{"compound": "fcc Ag", "method": "r2SCAN meta-GGA", "average vF [10⁵ m/s]": 14.65, "modulus of rigidity (Hill average) [GPa]": 30.46, "polycrystalline Young's modulus (Hill) [GPa]": 83.32, "single-crystal elastic constant C11 [GPa]": 126.5, "single-crystal elastic constant C12 [GPa]": 94.11, "single-crystal elastic constant C44 [GPa]": 46.47, "experiment": "shear modulus 29 GPa (fcc), Young's modulus 82.7 GPa (fcc), C11 124 GPa (fcc, 298 K), C12 89.4 GPa (single crystal), C44 46.1 GPa"}